D019 Ti3Sn (P63/mmc): theory against experiment

Lattice constant c
- calculated, DFT (PBEsol): 4.7 Å
- calculated, r2SCAN meta-GGA: 4.75 Å
- calculated, DFT (PBE): 4.757 Å
- expt.: 4.77 Å (DO19)
- expt.: 4.764 Å (hexagonal D0_19, literature value)
- expt.: 4.762 Å (D0_19)

Density
- calculated, DFT (PBE): 6.042 g/cm³
- calculated, DFT (PBEsol): 6.279 g/cm³
- calculated, r2SCAN meta-GGA: 6.1 g/cm³
- expt.: 6 g/cm³

Melting point
- calculated, r2SCAN meta-GGA: 1857 K
- calculated, DFT (PBEsol): 1788 K
- expt.: 1666 °C, or 1939 K